First-principles data

When the strontium mercury fluoride SrHgF4 [I4/mcm] is calculated with GGA-PBEsol, the theoretical density is 6.53 g/cm^3.
When gallium sesquioxide [Cc] is calculated with r²SCAN, the theoretical density is 4.61 g/cm^3, the formation energy ΔE_cp relative to the most competing phases is 136 meV atom⁻¹ and the E_coh is 4.79 eV atom⁻¹. In experiments on Ga2O3 (C2/m), the cohesive energy is 4.94 eV per atom (heats of formation). In experiments on Ga2O3 (α, R-3c), the density is 6.44 g/cm³ (X-ray density).
We ran r2SCAN+rVV10 on Ba2Pd intermetallic [R-3m] and found that its average volume per atom is 44.7 Å³/atom.
When zinc-blende beryllium monosulfide [F-43m] is calculated with HSE, the theoretical band-gap energy is 4.07 eV. Experiment gives it a band gap of 5.5 eV.
We ran r2SCAN, from the optical spectrum on MgIrSb [F-43m] and found that its free-carrier plasma frequency ω_p is 6.51 eV.
When MoBr2F2 [Cmmm] is calculated with rev-vdW-DF2, the net spin moment is 0.23 Bohr magnetons per atom.
When strontium boride [Pm-3m] is calculated with r²SCAN, the theoretical density is 3.44 g/cm^3, the formation energy ΔE_cp relative to the most competing phases is -254 meV atom⁻¹, the E_coh is 6.09 eV atom⁻¹ and the density of states at the Fermi level is 0.01 per eV per atom. When SrB6 (Pm-3m) is measured, the density is 3.44 g/cm³ (cubic, theoretical density from lattice).
We ran the Wannier-Mott model (on r2SCAN's masses and permittivity) on the copper cadmium tungsten sulfide Cu4Cd3WS8 [I-4m2] and found that its Wannier-Mott exciton radius is 5.6 Å and its exciton binding energy in the hydrogenic Wannier model is 0.202 eV.
When LiSrH2Br [P4/nmm] is calculated with GGA-PBEsol, the wavenumber of the strongest IR band is 631 cm-1, the I_IR of the most intense line is 2302 km/mol per formula unit, the total IR intensity per unit volume is 63.49 km/mol per Å³, the fraction of the total IR intensity in the strongest line is 40 % and the ω_max(Γ) without LO-TO splitting is 1017 cm-1.
We ran Boltzmann equation in r2SCAN on Th2N2Se [P-3m1] (temperature: 300) and found that its direction-averaged lattice contribution to the thermal conductivity at 300 K from Boltzmann transport theory at the r2SCAN level is 15.37 W/m·K, its lattice thermal conductivity along the least conductive direction at 300 K (r2SCAN) is 7.96 W/m·K, its maximum-to-minimum directional phonon thermal conductivity ratio at 300 K from the r²SCAN functional is 2.4, its mean relative phonon linewidth at 300 K (r2SCAN) is 0.7 % and its proportion of κ_L due to wave-like phonon tunnelling at 300 K (Boltzmann equation, r2SCAN) is 0.0 %.
When the cesium niobium molybdenum oxide CsNbMoO6 [Ima2] is calculated with r²SCAN, the average volume per atom is 15.8 Å³/atom.
When the calcium yttrium sulfide CaYS2 [R-3m] is calculated with r²SCAN, the formation energy per atom is -2.35 eV atom⁻¹.
When Al(NH3)2Br3 [C2/m] is calculated with the Bethe-Salpeter equation (on r2SCAN's bands), the total oscillator strength of the lowest bright exciton is 0.85 per nm³, the singlet–triplet exchange splitting of the lowest exciton is 363.1 meV, the polarization-maximized oscillator strength of the lowest bright excitonic transition is 2.5 per nm³, the Bethe-Salpeter binding energy E_b of the first singlet exciton is 1.198 eV and the energy of the first bright exciton relative to the lowest singlet exciton is 0.000 meV.
When the scandium molybdenum carbide Sc2Mo2C3 [C2/m] is calculated with r²SCAN, the net spin moment is 0.00 Bohr magnetons per atom.
We ran r²SCAN on BSeS [Aea2] and found that its static relative permittivity is 9.5.
We ran r²SCAN on the calcium magnesium gallium nitride CaMg2GaN3 [Cm] (remark: without LO-TO splitting) and found that its highest phonon wavenumber at q = 0 (without LO–TO splitting) is 787 cm-1.
We ran r²SCAN on the tantalum gallium boride Ta3GaB4 [Pmmm] and found that its theoretical density is 12.62 g/cm^3, its E_coh is 6.99 eV atom⁻¹ and its density of states at the Fermi level is 0.419 per eV per atom.
We ran HSE on Cs2ZnOs(CN)6 [Fm-3m] and found that its theoretical minimum direct band gap is 5.73 eV.
We ran r2SCAN+rVV10 on the vanadium molybdenum nickel boride VMo2NiB3 [Cmcm] and found that its current spin polarisation (positive for majority spin) is 0.0 %, its RMS Fermi velocity v_F,rms is 2.70 10⁵ m/s, its smallest principal value of the plasma frequency tensor is 1.94 eV, its resistivity–mean free path product is 29.1 10⁻¹⁶ Ω m², its ρ_0λ along the optimal transport axis is 23.9 10⁻¹⁶ Ω m² and its resistivity times electron mean free path along the axis where the product is largest is 38.2 10⁻¹⁶ Ω m².
We ran r²SCAN on the lead palladium selenide Pb2Pd5Se6 [R-3m] and found that its average volume per atom is 21.6 Å³/atom.
We ran a calculation of effective masses (r2SCAN on HSE06's structure, without spin-orbit coupling) on Cu2ZrSeS2 [Pmma] and found that its average effective mass of holes is 0.47 m_0, its DOS effective mass of electrons m_de is 0.48 m_0, its effective electron mass m_n* in the direction of lowest mass is 0.38 m_0, its effective electron mass m_n* in the direction of largest mass is 0.59 m_0, its CB to CB+1 separation ΔE at the CBM k-point is 0.28 eV and its density of states effective mass of holes m_dh is 0.64 m_0.
When the calcium silver chloride CaAgCl3 [R3c] is calculated with HSE, the theoretical minimum direct band gap is 4.28 eV.
When the potassium hafnium phosphide KHf3P4 [R-3m] is calculated with GGA-PBEsol, the intrinsic resistivity at 300 K is 70.8 μΩ·cm.
We ran linear response in PBEsol on CdIn3 intermetallic [Pm-3m] and found that its λ_ep is 0.84.
When the cesium sodium thallium chloride CsNaTl2Cl6 [R3] is calculated with r2SCAN+rVV10, the average volume per atom is 28.8 Å³/atom.
When CoBeAl [I4mm] is calculated with r²SCAN, the formation energy per atom is -0.32 eV atom⁻¹.
We ran HSE on CaY2Te2Br4 [C2/m] and found that its theoretical band-gap energy is 2.56 eV.
When BaTiWO6 [P312] is calculated with HSE, the formation energy per atom is -2.83 eV atom⁻¹.
We ran HSE on Bi2OS2 [P4/nmm] and found that its theoretical band-gap energy is 1.31 eV. In experiments on it, the optical gap is 0.99 eV (from a Tauc plot that assumes a direct transition, at an unstated temperature, by diffuse reflectance, on a powder).
We ran phonons alone in r2SCAN, at 300 K on the nickel beryllium germanide NiBe4Ge [F-43m] and found that its r2SCAN electron mean free path at 300 K is 3.9 nm.
When BST 50/50 [R3m] is calculated with r²SCAN, the theoretical density is 5.54 g/cm^3, the formation energy ΔE_cp relative to the most competing phases is 9 meV atom⁻¹ and the E_coh is 6.45 eV atom⁻¹.
We ran r²SCAN on ferruccite (sodium borofluoride) [Cmcm] and found that its optical permittivity ε_opt is 1.75, its min. optical phonon freq. is 41 cm-1, its maximum phonon frequency ω_max at Γ (with NAC) is 1182 cm-1 and its inverse effective dielectric constant (1/ε_∞ − 1/ε_0) is 0.326.